formula & space group & system & functional & result & observed \\
\hline
Y$_3$GaSe$_2$ & Immm & +1% biaxial strain in the (001) plane & r2SCAN & longest distance from Se to its first shell of neighbours 2.940 Å; strain normal to the (001) plane -0.697 % & - \\
gamma-copper(I) iodide & F$\bar{4}$3m & at 1 GPa & LDA & volume 25 Å³ per atom & CuI (F-43m) at ambient pressure: volume = 27.74 Å³/atom (diffraction) \\
LiC$_2$HO$_2$ & P$\bar{1}$ & -1.5% uniaxial strain along [100] & PBEsol & volume 10 Å³ per atom & unstrained LiC2HO2 (P-1): volume = 9.79 Å³/atom (120 K, diffraction) \\
zirconium diselenide (ZrSe$_2$) & R$\bar{3}$m & - & optB88-vdW & calculated smallest direct gap 1.034 eV & ZrSe2 (P-3m1): smallest direct gap = 1.61 eV \\
ScGa5N6 & P-4m2 & - & r2SCAN & calculated smallest direct gap 2.318 eV & - \\
PdAlO$_2$ & P6$_3$/mmc & on the lattice of PdGaO2 & PBEsol & phonon-limited resistivity at 300 K 5 μΩ cm & - \\
Ca$_2$Cu$_3$ & Immm & - & BEEF-vdW & density of states within about 0.2 eV of the Fermi level 0.522 states/eV per atom & - \\
Sr2BiCl & R-3m & - & BEEF-vdW & bulk modulus 20 GPa & - \\
Cu$_2$HgSiSe$_2$Te$_2$ & Fmm2 & - & PET-OMAD-S (machine-learned potential) & volume 25 Å³ per atom & - \\
Hf2TiSb & P4/mmm & - & PBEsol & volume 20 Å³ per atom & - \\
cubic SrF2 & Fm-3m & - & r2SCAN & mean lattice thermal conductivity at 300 K 10.06 W/(m K); mean lattice thermal conductivity at 300 K with a single isotope of each element 10.08 W/(m K) & thermal conductivity = 8.3 W/(m K) (cubic, single crystal, 300 K) \\
TiAgF$_6$ & P$\bar{1}$ & +1% biaxial strain in the (001) plane & r2SCAN & calculated band gap 0.7 eV & - \\